Simulation summary

At the DFT-r2SCAN level, CaTiO3 (R3c) shows a maximum electromechanical coupling coefficient k_t² of 31.1 %, a maximum longitudinal piezoelectric strain coefficient of 40.4 pC/N, a highest longitudinal piezoelectric stress constant of 5.97 C/m2, a maximum e31,f of 4.25 C/m2, a maximum piezoelectric voltage constant g_33 of 59.1 mV m/N and a highest thin-film figure of merit for energy harvesting (e31,f²/ε) of 24.4 GPa. At the r2SCAN+rVV10 level, Sc2NbCrC3 (scandium niobium chromium carbide) (Cmcm) shows a highest Drude plasma frequency along any direction of 2.93 eV and a largest minus smallest principal plasma frequency of 0.65 eV. At the DFT-r2SCAN level, chalcopyrite LiInTe2 (I-42d) shows a high-frequency dielectric constant ε_∞ (r2SCAN) of 6.44. According to r2SCAN+rVV10, vacancy-ordered double perovskite Rb2ZrCl6 has a V/N of 28.2 Å³ per atom. In experiments on it, the volume is 29.29 Å³/atom (diffraction). At the DFT-r2SCAN level, NiGaSi (nickel gallium silicide) (F-43m) shows a ΔH_f of -0.35 eV per atom. According to PET-OMat, quasi-harmonic to first order, on a structure that the potential relaxed and DFT didn't, LuMgNi2B8 (lutetium magnesium nickel boride) (Amm2) has a mean linear thermal expansivity at room temperature calculated with a machine-learned force field (MLFF) of 9.0 10⁻⁶/K, an average linear CTE (300–1000 K, MLIP) of 11.3 10⁻⁶/K, a thermodynamic Grüneisen parameter at room temperature computed with a machine-learned interatomic potential of 1.63, a (∂P/∂T)_V at room temperature from a machine-learned interatomic potential of 5.01 MPa/K, a lattice thermal expansion coefficient (1/a)(da/dT) at room temperature with an ML potential of 14.9 10⁻⁶/K and a coefficient of thermal expansion in the b direction at room temperature calculated with a machine learning interatomic potential of 5.8 10⁻⁶/K. According to DFT-PBEsol, RhCuGaAl intermetallic (Cmme) has a phonon-limited resistivity along the most conductive direction at room temperature of 15.06 μΩ cm, a ρ_max/ρ_min over crystal directions of 1.43, a ρ_ph(77 K) from Ziman's resistivity formula of 2.22 μΩ cm, a phonon-limited temperature coefficient of resistivity α (300 K) of 0.38 % per K, an electron momentum relaxation time at room temperature (Drude model) of 48.1 fs and a DFT-PBEsol intraband plasma frequency of 2.45 eV. According to an independent-particle absorption spectrum (r2SCAN+rVV10, shifted to HSE06's gap), Tc2O7 (technetium oxide) (Pbca) has a refractive-index anisotropy at 589 nm of 0.120, an index of refraction at 589 nm of 2.31 and a calculated absorption onset relative to the band gap of 0.01 eV.